{"formula": "Ge3SiO8", "sg": "C2/m", "xc": "DFT (r2SCAN)", "average volume per atom [Å3/atom]": 9}
{"formula": "NaAlSn4Ge", "sg": "P1, #1", "xc": "r2SCAN+rVV10", "average volume per atom [Å3/atom]": 29}
{"formula": "Nb2CAs MAX phase", "xc": "DFT (r2SCAN)", "average volume per atom [Å3/atom]": 14}
{"formula": "V2CSb", "sg": "P6_3/mmc, #194", "xc": "DFT (r2SCAN)", "average volume per atom [Å3/atom]": 14}
{"formula": "Sr3PbSeS3", "sg": "P4/nmm, #129", "xc": "r2SCAN+rVV10", "average volume per atom [Å3/atom]": 28}
{"formula": "Cu2ZnO3", "sg": "I-4m2, #119", "xc": "r2SCAN+U", "average volume per atom [Å3/atom]": 11}
{"formula": "KW3S3", "sg": "P63/m", "xc": "DFT (r2SCAN)", "average volume per atom [Å3/atom]": 22}
{"formula": "CaAl3", "sg": "R-3m, #166", "xc": "DFT (r2SCAN)", "average volume per atom [Å3/atom]": 20}
{"formula": "Zr2Co2SnTe", "sg": "R3m", "xc": "r2SCAN+rVV10", "average volume per atom [Å3/atom]": 19}
{"formula": "ErScSeS2", "sg": "Pnma, #62", "xc": "DFT (r2SCAN)", "average volume per atom [Å3/atom]": 22}
{"formula": "Pb2O3", "sg": "R-3c", "xc": "DFT (r2SCAN)", "average volume per atom [Å3/atom]": 16, "experiment": "Pb2O3 (P21/c): volume = 15.28 Å³/atom (diffraction)"}
{"formula": "TiV2N3", "sg": "R-3m, #166", "xc": "DFT (r2SCAN)", "average volume per atom [Å3/atom]": 9}
{"formula": "RbPrSe4", "sg": "P4/nbm, #125", "xc": "r2SCAN+rVV10", "average volume per atom [Å3/atom]": 29}
{"formula": "Rb2SiO3 (rubidium silicate)", "sg": "P6_3/m, #176", "xc": "DFT (r2SCAN)", "average volume per atom [Å3/atom]": 24, "experiment": "Rb2SiO3 (P21/c): volume = 19.01 Å³/atom (diffraction)"}
{"formula": "Ti2Re", "sg": "I4/mmm", "xc": "DFT (r2SCAN)", "average volume per atom [Å3/atom]": 16}
{"formula": "CdZnSbAs", "sg": "P21/c", "xc": "DFT (r2SCAN)", "average volume per atom [Å3/atom]": 24}
{"formula": "HfAu4", "sg": "I4/m, #87", "xc": "DFT (PBEsol)", "average volume per atom [Å3/atom]": 17}
{"formula": "ZnBe2Se3", "sg": "Imm2, #44", "xc": "DFT (r2SCAN)", "average volume per atom [Å3/atom]": 19}
{"formula": "InGa3N4", "sg": "P6_3mc, #186", "xc": "DFT (r2SCAN)", "average volume per atom [Å3/atom]": 12}
{"formula": "Re3ON", "sg": "P-3m1, #164", "xc": "DFT (r2SCAN)", "average volume per atom [Å3/atom]": 12}
{"formula": "Ca3NdO4", "sg": "Pm-3m, #221", "xc": "DFT (r2SCAN)", "average volume per atom [Å3/atom]": 14}
{"formula": "rhombohedral diarsenic tritelluride", "xc": "r2SCAN+D4", "average volume per atom [Å3/atom]": 29, "experiment": "As2Te3 (C2/m): volume = 28.35 Å³/atom (300 K, diffraction)"}
{"formula": "BaNiO2", "sg": "P6/mmm", "xc": "r2SCAN+U", "average volume per atom [Å3/atom]": 16, "experiment": "BaNiO2 (Cmcm): volume = 15.66 Å³/atom (diffraction)"}
{"formula": "HfTa2Nb5", "sg": "Cmmm, #65", "xc": "DFT (r2SCAN)", "average volume per atom [Å3/atom]": 18}
{"formula": "InS (indium(II) sulfide)", "sg": "I4/mmm, #139", "xc": "r2SCAN+rVV10", "average volume per atom [Å3/atom]": 22, "experiment": "InS (Pnnm): volume = 23.29 Å³/atom (diffraction)"}
{"formula": "TlGa3Al4I16", "sg": "P2, #3", "xc": "DFT (r2SCAN)", "average volume per atom [Å3/atom]": 42}
{"formula": "Mg2ZrS3", "sg": "P-3m1", "xc": "r2SCAN+rVV10", "average volume per atom [Å3/atom]": 17}
{"formula": "AlVWO6", "sg": "Pbcn", "xc": "r2SCAN+U", "average volume per atom [Å3/atom]": 10}
{"formula": "Hf3TaWReB4", "sg": "Pm, #6", "xc": "DFT (r2SCAN)", "average volume per atom [Å3/atom]": 13}
{"formula": "SnSb4As3", "sg": "R3m, #160", "xc": "DFT (r2SCAN)", "average volume per atom [Å3/atom]": 28}
{"formula": "HgTiO3 (mercury titanate)", "sg": "R3c, #161", "xc": "r2SCAN+rVV10", "average volume per atom [Å3/atom]": 11}
{"formula": "ThMg2Bi2", "sg": "P-3m1, #164", "xc": "DFT (r2SCAN)", "average volume per atom [Å3/atom]": 30}